DFT results

## rhombohedral LiSnS2 (#166), V_Li⁰ center, 28-atom cell, from the pure elements
PBEsol results
formation enthalpy: 1.96 eV

## monoclinic AsSBr (#11), Ge_As center, 1 in 8
LDA results
remark: doubtful: it includes the strain energy of another functional's geometry
energy of substitution: 0.10 eV

## monoclinic K2SnBr4 (1 1 0) (#12), 8.1 Å film
r²SCAN+D3(BJ)-ATM results
computed minimum direct energy gap: 3.487 eV

## tetragonal CrCuAl (#129)
r²SCAN+rVV10 results
volume per atom: 12.2 Å3/atom

## Rh
r2SCAN results
DOS within ~0.4 eV of EF: 1.369 states/eV per atom

## La3Pd4 (R-3), neutral Pd vacancy (site 1 of 3), 28-atom cell, Pd-rich
r2SCAN results
formation enthalpy: 1.44 eV

## trigonal CdHgSSe (11-20) (#156), 10.6 Å film
HSEsol results
computed band gap: 1.73 eV

## monoclinic YBiO3 (#15), As_Bi center, 1 in 8
HISS results
computed widest band gap in the vicinity of the Fermi level: 4.785 eV
computed E_LUMO − E_HOMO: 4.785 eV
expt.: YBiO3 (defective fluorite-type cubic, Fm-3m): smallest direct gap = 3.6 eV (film, spectroscopic ellipsometry and optical transmission)

## triclinic Si7C3Ge4 (#1), Bi_Si center (site 6 of 7), 1 in 14
r²SCAN+SOC results
DOS within ~0.4 eV of EF: 0.100 states/eV per atom

## tetragonal Cu2MoSe4 (#121), 2D slab, 2 layers
rVV10 results
electron affinity (EA): 4.45 eV

## orthorhombic Sr2GdO4 (#55)
HSEsol results
total magnetic moment per atom: 0.86 μ_B/atom

## CuHg2InS4 (Pmn21), Si substituting for In, 1 in 4
PBEsol results
energy of substitution: 0.79 eV

## LaCo2Ga5 (Immm), (100) surface, 6.0 Å film
PBEsol results
DOS within ~0.2 eV of EF: 0.750 states/eV per atom

## monoclinic CdHgSTe (#8), Ga_Cd center, under +1.5% of biaxial strain in the (11-20) plane (on the ordered crystal's own axes), 25% Ga
PBEsol results
a-axis lattice constant: 7.673 Å
lattice parameter b: 4.283 Å
lattice parameter c: 7.280 Å
doped-site bond distance d_avg, averaged over the 4 nearest neighbours: 2.583 Å
relative change in volume per atom: -0.281 %

## In4Ga4SeTe7 (Pm), neutral In-on-Ga antisite (site 2 of 4), 32-atom cell
r²SCAN+D3(BJ) results
average displacement of first-nearest-neighbor atoms away from the defect site: 0.128 Å
displacement d_max of the most displaced host atom: 0.190 Å

## Ca2YAu3 (Cmmm)
r2SCAN results
volume per atom: 23.3 Å3/atom